{"compound": "B5N4As", "space_group": "I-4, tetragonal", "method": "DFT-r2SCAN", "harmonic average of the effective mass of holes over crystal directions [m_0]": 0.570}
{"compound": "Ba6InGaO10", "space_group": "I-42m, tetragonal", "method": "MACE-MPA-0 (machine-learned potential)", "formation energy [eV atom⁻¹]": -2.32}
{"compound": "AuCu2In", "space_group": "P4/mmm, tetragonal", "method": "TPSS", "remark": "doubtful", "mean magnitude of the group velocity on the Fermi surface [10⁵ m/s]": 11.32}
{"compound": "Ba2OBrI", "space_group": "C2/m, monoclinic", "system": "with the lattice vectors of Sr2OBrI", "method": "DFT-PBEsol", "remark": "without LO-TO splitting", "highest phonon wavenumber at q = 0 (without LO–TO splitting) [cm⁻¹]": 434}
{"compound": "LaIrAl3", "space_group": "I4mm, tetragonal", "method": "DFT-HSE06", "minimum optical phonon frequency ω_min at the Γ point (imaginary modes negative) [cm⁻¹]": 69.51}
{"compound": "HfSH2", "space_group": "R3m, rhombohedral", "method": "DFT-PBEsol", "average volume per atom [Å3/atom]": 10.7}
{"compound": "Ca2RhNiZn", "space_group": "Imm2, orthorhombic", "system": "at p = 3 GPa", "method": "PBEsol+DMFT", "maximum dynamically screened moment of a d shell in the paramagnetic state [μB]": 0.051, "largest instantaneous d-electron local moment [μB]": 0.939, "quasiparticle mass renormalization": 1.131}
{"compound": "calcium chloride iodide (CaICl)", "space_group": "C2/m, monoclinic", "method": "r2SCAN+D3(BJ)", "average volume per atom [Å3/atom]": 34.3}
{"compound": "Ta2NbSi", "space_group": "Ama2, orthorhombic", "method": "OFR2", "N(E) within ~0.2 eV of EF [states/eV per atom]": 1.101}
{"compound": "Hg8SeTe7", "space_group": "P3m1, trigonal", "method": "Stillinger-Weber (force field)", "minimum optical phonon frequency ω_min at the Γ point (imaginary modes negative) [cm⁻¹]": 14.08}
{"compound": "CuAu", "space_group": "P-3m1", "method": "DFT-HSE06", "average volume per atom [Å3/atom]": 15.2, "lab value": "CuAu (P4/mmm): volume = 14.39 Å³/atom (diffraction)"}
{"compound": "CdPb3Se2STe", "space_group": "Cm, monoclinic", "method": "DFT-PBEsol", "harmonic average of the effective mass of holes over crystal directions [m_0]": 0.409, "Voigt–Reuss–Hill shear modulus [GPa]": 11.36, "VRH-averaged elastic modulus E [GPa]": 30.16, "Hill-averaged Poisson ratio": 0.328, "longitudinal wave speed cL in a polycrystal [km s⁻¹]": 2.462}
{"compound": "La4N2S3", "space_group": "C2/c, monoclinic", "system": "-1.5% uniaxial strain parallel to [010]", "method": "DFT-r2SCAN", "low-frequency dielectric constant": 21.2}
{"compound": "TaZn3", "space_group": "P4/mmm, tetragonal", "method": "DFT-r2SCAN", "product of resistivity and electron mean free path along the c direction [10⁻¹⁶ Ω m²]": 36.91}
{"compound": "Cu2Sb-type manganese aluminum germanide", "system": "under uniaxial strain of +2% in the [001] direction, other dimensions fixed", "method": "DFT-PBEsol", "calculated band gap [eV]": 0.00, "lab value": "unstrained MnAlGe (P4/nmm): band gap = 0 eV (metallic, no gap)"}
{"compound": "Hg3Zn2Te5", "space_group": "I-4m2, tetragonal", "system": "-2.4% uniaxial strain parallel to [001]", "method": "DFT-HSE06", "average volume per atom [Å3/atom]": 32.5}
{"compound": "Hf2ZrVN4", "space_group": "P3m1, trigonal", "method": "HSE12", "calculated band gap [eV]": 0.00}
{"compound": "Y2Zr2PbSb", "space_group": "Imma, orthorhombic", "method": "r2SCAN+SOC", "remark": "doubtful: it includes the strain energy of another functional's geometry", "formation energy [eV atom⁻¹]": -0.79}
{"compound": "Cd2GeSe4", "space_group": "I-4, tetragonal", "method": "DFT-PBEsol", "C33 [GPa]": 41.18, "C44 [GPa]": 20.89, "Hill-averaged Poisson ratio": 0.284, "longitudinal wave speed cL in a polycrystal [km s⁻¹]": 3.213, "polycrystalline shear wave velocity [km s⁻¹]": 1.765, "elastic-constant Debye temperature TD [K]": 197.8}
{"compound": "delafossite YCuO2", "space_group": "R-3m, rhombohedral", "system": "(11-20) in-plane biaxial strain of +2%", "method": "WC", "calculated Eg (direct) [eV]": 2.684}
{"compound": "RbKCa2P2", "space_group": "P4mm, tetragonal", "method": "rSCAN", "formation energy [eV atom⁻¹]": -0.93}
{"compound": "Ca4InGa5Si2", "space_group": "Imm2", "method": "DFT-PBEsol", "formation energy [eV atom⁻¹]": -0.45}
{"compound": "Mg2AgGaS4", "space_group": "I-42m, tetragonal", "method": "DFT-r2SCAN", "harmonic average of the effective mass of holes over crystal directions [m_0]": 1.989}
{"compound": "MgZrN2", "space_group": "R-3m, rhombohedral", "system": "(0001) in-plane biaxial strain of -1%", "method": "DFT-r2SCAN", "energy difference ΔE with respect to the unstrained lattice [meV atom⁻¹]": 4.027, "average in-plane stress (tensile positive) [GPa]": -5.460}
{"compound": "YIr2Zn", "space_group": "R3m, rhombohedral", "method": "DFT-PBEsol", "minimum optical phonon frequency ω_min at the Γ point (imaginary modes negative) [cm⁻¹]": 83.65}
{"compound": "Ga2SiO5", "space_group": "Cmcm, orthorhombic", "method": "DFT-HSE06", "calculated density [g/cm3]": 5.144, "mean nearest-neighbour distance [Å]": 1.803, "a [Å]": 3.551, "lattice parameter b [Å]": 9.657, "lattice parameter c [Å]": 9.320, "Si-site bond length averaged over the 6 nearest neighbours [Å]": 1.794}
{"compound": "KRbAl2Se4", "space_group": "Pm, monoclinic", "system": "with the lattice vectors of KRbAl2S4", "method": "TASK", "calculated Eg (direct) [eV]": 5.222}
{"compound": "CsAuMnTe2", "space_group": "Cmme", "system": "on the lattice of CsAuHgTe2", "method": "LMBJ", "largest single-site spin moment (m_max) [μB]": 4.235}
{"compound": "SnGe3Se4", "space_group": "Pm, monoclinic", "method": "rVV10", "remark": "without LO-TO splitting", "highest phonon wavenumber at q = 0 (without LO–TO splitting) [cm⁻¹]": 205}
{"compound": "B5N3AsP", "space_group": "Amm2, orthorhombic", "method": "PET-OMAD-S (machine-learned potential)", "formation energy [eV atom⁻¹]": -0.46}
{"compound": "CaMgIn2", "space_group": "Fm-3m, cubic", "method": "SOGGA11", "bulk modulus B0 [GPa]": 33}
{"compound": "Y3Al2InN6", "space_group": "C2/m", "method": "DFT-PBEsol", "harmonic average of the effective mass of holes over crystal directions [m_0]": 0.592}